Simulation summary

formula	symmetry	case	method	calculated band-gap energy [eV]	experiment
wurtzite-derived Mg$_{2}$SbN$_{3}$	Cmc2$_{1}$	-	GW (G₀W₀@r²SCAN)	2.90	-
Ga$_{2}$SeTe$_{2}$	Imm2	at 2 GPa	DFT-PBEsol	0.71	Ga2SeTe2 (defect zincblende, vacancies without long-range order, F-43m) at ambient pressure: band gap = 1.27 eV (optical transmission and reflectance)
Al$_{3}$GaBAs$_{5}$	R3m	(0001) biaxial strain, ε = -0.75%	DD-r²SCANH+SOC	0.94	-
Sc$_{2}$CsRbSe$_{4}$	P$\bar{6}$m2	-	LDA (VWN)	1.25	-
HfGaS	P4/nmm	-	DFT-HSE06	0.00	-
Sn$_{3}$Hf$_{2}$S$_{10}$	P$\bar{3}$m1	[11$\bar{2}$0]–[0001] shear strain: +5.4%	DFT (LDA)	0.84	-
MgAgAs-type PtTiGe	-	(110) biaxial strain, ε = +3%	DFT-PBEsol	0.59	-
AgCa$_{2}$Sb	Fm$\bar{3}$m	-	DFT (LDA)	0.00	-
Hg$_{3}$BeS$_{4}$	P$\bar{4}$3m	-	vdW-DF3-opt2	0.21	-
Ti3Nb3C4N2	P4mm	-	DFT-HSE06	0.00	-
Cd$_{2}$MgSeTe$_{2}$	P3m1	-	optB86b-vdW	0.80	-
HgNiYGe$_{2}$	I$\bar{4}$m2	under biaxial strain of +2.25% in the (001) plane, other dimensions fixed	DFT (LDA)	0.00	-